{"formula": "Hf2TiO6", "sg": "P-3m1", "xc": "GGA-PBE", "cell volume per atom [Å^3/atom]": 10.4}
{"formula": "zinc diselenide (ZnSe2)", "sg": "P63/mmc", "xc": "PBE+D3(BJ)", "cell volume per atom [Å^3/atom]": 20.1}
{"formula": "TaNbV2O10", "sg": "Pm", "xc": "GGA-PBE", "cell volume per atom [Å^3/atom]": 16.1}
{"formula": "ZrO2", "sg": "Pca21", "case": "at 7.5 GPa", "xc": "r2SCAN meta-GGA", "cell volume per atom [Å^3/atom]": 11.0, "experimental value": "ZrO2 (Pca21) at ambient pressure: volume 11.28 Å³/atom (diffraction)"}
{"formula": "β-tritin tetranitride", "case": "-1.5% strain applied along the [11-20] axis", "xc": "GGA-PBE", "cell volume per atom [Å^3/atom]": 17.1}
{"formula": "CaF2-type nickel disilicide", "xc": "GGA-PBE", "cell volume per atom [Å^3/atom]": 13.5, "experimental value": "volume 13.17 Å³/atom (diffraction)"}
{"formula": "In4PAs2Sb", "sg": "R3m", "case": "+2% biaxial strain parallel to (0001)", "xc": "GFN1-xTB (tight binding)", "cell volume per atom [Å^3/atom]": 29.7}
{"formula": "Pt4GeV", "sg": "P-6m2", "xc": "GGA-PBEsol", "cell volume per atom [Å^3/atom]": 14.8}
{"formula": "SbGa2PAs2", "sg": "Imm2", "xc": "GGA-PBEsol", "cell volume per atom [Å^3/atom]": 25.8}
{"formula": "In6PAs5", "sg": "Cm", "case": "-3% biaxial strain parallel to (100)", "xc": "GFN1-xTB (tight binding)", "cell volume per atom [Å^3/atom]": 27.2}
{"formula": "PSN (Pb2ScNbO6)", "sg": "Amm2", "xc": "GGA-PBEsol", "cell volume per atom [Å^3/atom]": 13.7}
{"formula": "GaAlNP", "sg": "R3m", "case": "at 2 GPa", "xc": "GGA-PBE", "cell volume per atom [Å^3/atom]": 15.6}
{"formula": "NiAs-type CuSn", "sg": "P63/mmc", "xc": "CHGNet 0.3.0 (machine-learned potential)", "cell volume per atom [Å^3/atom]": 19.4, "experimental value": "volume 19.33 Å³/atom (diffraction)"}
{"formula": "Ca2PI", "sg": "R-3m", "case": "-1.2% strain applied along the [11-20] axis", "xc": "GGA-PBE", "cell volume per atom [Å^3/atom]": 29.9, "experimental value": "unstrained Ca2PI (R-3m): volume 29.75 Å³/atom (diffraction)"}
{"formula": "FePd3Cu3Al", "sg": "P-4m2", "case": "+0.8% biaxial strain in the (001) plane", "xc": "GGA-PBEsol", "cell volume per atom [Å^3/atom]": 13.0}
{"formula": "GeSnO4", "sg": "Cmmm", "case": "-1.5% uniaxial strain along [010]", "xc": "GGA-PBEsol", "cell volume per atom [Å^3/atom]": 10.7}